compound & symmetry & system & functional & result & measured \\
\hline
AlP & - & (110) film, about 12 Å thick, with N for the outermost P & HSE06@PBE & ionisation energy 5.27 eV & - \\
MgZn3O4 & Pmm2 & neutral Zn vacancy (site 2 of 2), 32-atom cell, from the pure elements & PBE & energy of formation 5.48 eV & - \\
ordered HfSe$_{1.5}$S$_{0.5}$ & Cm & nanosheet, 2-layer stack & PBE+D3(BJ) & E$_{vac}$ − E$_{CBM}$ 5.09 eV & - \\
Ta2W2Mo & I4mm & - & EAM (force field) & bulk modulus B$_0$ 244 GPa & - \\
TiSnS$_4$ & Imma & (110) facet, t$_{film}$ = 10.2 Å & LDA & E$_{vac}$ − E$_{CBM}$ 5.63 eV & - \\
A-type scandium sesquioxide & - & - & rigid-ion Morse (force field) & V/N 11.7 Å³/atom & Sc2O3 (Ia-3): volume 11.89 Å³/atom (296 K, diffraction) \\
ordered WSe$_{0.5}$Te$_{1.5}$ & P3m1 & iodine at the tellurium position (site 2 of 3), 1 in every 12 substituted & rev-vdW-DF2 & cell parameter a 3.477 Å; c lattice constant 13.84 Å; mean dopant–neighbour distance over the 3 closest atoms 2.800 Å; lattice volume change on a per-atom basis -0.088 % & - \\
LaO & Fm-3m & (110) surface, 3.6 Å film & PBEsol & surface energy 1.35 J/m^2 & - \\
SnPtS$_2$Se$_2$ & P2/m & nanosheet, 2-layer stack & LDA & E$_{vac}$ − E$_{CBM}$ 5.04 eV & - \\
NbCo$_3$ & P4/mmm & platinum at the cobalt position (site 1 of 2), 8.33% Pt doping, -2% biaxial strain in the (001) plane & PBE & electronic density of states near the Fermi level (within about 0.4 eV) 0.854 states/eV per atom; DOS spin polarization near E$_F$ -30.02 %; total magnetization of the cell 4.863 μ_B; largest atomic spin magnetic moment 0.605 μ_B & - \\
Sc$_4$Sb$_4$SeS$_5$Te$_6$ & - & nanosheet & PET-OMat-S (machine-learned potential) & formation energy -0.82 eV per atom & - \\
LiMn$_2$InTe$_4$ & I-42m & neutral manganese-site vacancy, 32-atom cell, chemical potentials of the pure elements & PET-OMat-S (machine-learned potential) & energy of formation 1.02 eV & - \\